First-principles data

DFT-PBEsol run on Ga3BP3Sb [P3m1], neutral P-on-Ga antisite (site 2 of 3), 32-atom cell, from the pure elements finished: formation energy E_f = 2.19 eV
PBE+D3(BJ) run on HgSiCSe [R3m] finished: electronic density of states near the Fermi level (within about 0.2 eV) = 0.345 states/eV per atom, mean Fermi speed = 3.462 10⁵ m/s
DFT-PBE run on CoCl2 (cobalt chloride), 2D sheet finished: EA = 5.70 eV
r2SCAN+D3(BJ) run on ordered InTe0.5Se0.5 [Cm], 2D sheet, layer count 1 finished: cleaving energy = 0.24 J/m²
DFT-r2SCAN run on WTiO4 [I-4m2], (100) face, t_film = 3.9 Å finished: E_vac − EF = 3.90 eV
HSE06@PBE run on rocksalt rubidium hydride [Fm-3m], (110) face, t_film = 8.4 Å finished: calculated band gap Eg = 3.08 eV [experiment: bulk RbH (Fm-3m): optical gap = 4.91 eV (at an unstated temperature, by optical transmission)]
DFT-PBE run on InGa4AlSb6 [P3m1], Si-for-Ga substitution (Si_Ga) (site 4 of 4), substitution level 1/12 finished: lattice parameter a = 4.468 Å, lattice parameter c = 21.68 Å, mean dopant-site bond length (CN = 4) = 2.684 Å, relative change in volume per atom = 0.230 %
DFT-PBE run on TaWN2 [P-6m2] finished: lattice parameter a = 2.910 Å, lattice parameter c = 5.792 Å, ρ = 15.35 g/cm3, average nearest-neighbor distance = 2.212 Å, shortest nearest-neighbor distance = 2.206 Å
optB88-vdW run on TiPtSe3Te [Pm], sheet, 1 layer (remark: doubtful) finished: EA = 4.96 eV
HSE06@PBE run on cubic silicon nitride finished: calculated band gap Eg = 4.75 eV [experiment: band gap = 4.8 eV (cubic spinel, powder, soft X-ray absorption and emission spectroscopy)]
DFT-HSE06 run on ordered Sn0.5Ge0.5O2 [I4_1md], (110) face, t_film = 9.4 Å finished: calculated band gap Eg = 3.17 eV
MACE-MPA-0+D3(BJ) (machine-learned potential) run on Hf2ZrS4Se2 [C2/m] finished: atomic volume = 22.5 Å^3/atom
DFT-PBE run on MnFeSe2 [P-4m2], 2D sheet, 2 ML (remark: doubtful) finished: E_vac − EF = 4.43 eV
DFT (LDA) run on PdNiB [Pmn21], (100) surface, 4.6 Å film finished: electronic density of states near the Fermi level (within about 0.2 eV) = 0.588 states/eV per atom
DFT-PBE run on ZrNi, (001)-oriented slab, ~8 Å thick, outermost Ni replaced by Si finished: electronic density of states near the Fermi level (within about 0.2 eV) = 1.074 states/eV per atom
LAK run on C40 chromium disilicide [P6_222], (0001) face, t_film = 4.2 Å (remark: doubtful) finished: E_vac − EF = 4.44 eV [experiment: CrSi2 (C40, P6222): work function = 3.9 eV]
DFT-PBEsol run on Hf2ZrSnO8 [Pm] (remark: doubtful: the cell and its end members may not have kept one structure) finished: enthalpy of mixing ΔH_mix from the P21/m end members HfZrO4 and HfSnO4 = 5.392 meV/atom
DFT-HSE06 run on GeSSe [P3m1], 2D sheet, layer count 1 (remark: doubtful) finished: VBM depth below vacuum = 6.51 eV
DFT-r2SCAN run on Al3NPSb [Cm] finished: atomic volume = 18.6 Å^3/atom
DFT-PBEsol run on ordered Ge0.5Si2.5N4 [Pm], Al-for-Si substitution (Al_Si) (site 4 of 5), substitution level 1/10 (remark: doubtful: the moment doesn't fit the electron count, so bands are partly filled on this k-mesh) finished: total spin magnetic moment of the cell = 0.666 Bohr magnetons, maximum spin magnetic moment on a single atom = 0.110 Bohr magnetons
DFT-PBE run on Ta3Nb [Fm-3m] finished: electronic density of states near the Fermi level (within about 0.4 eV) = 1.342 states/eV per atom, mixing energy relative to Ta and Nb in the Im-3m structure = 0.624 meV/atom
DFT-PBEsol run on Pt3In7 [Im-3m], Mg substituting for In (4-fold site), 1 in 28 finished: lattice parameter a = 9.436 Å, mean dopant-site bond length (CN = 4) = 2.777 Å, relative change in volume per atom = -0.385 %
PBE+D3(BJ) run on Sr3As4 [Fdd2], (010) face, t_film = 8.9 Å finished: EA = 2.59 eV
DFT-r2SCAN run on TiTaCN [R3m], neutral N vacancy (V_N), 28-atom supercell finished: electronic density of states near the Fermi level (within about 0.4 eV) = 0.353 states/eV per atom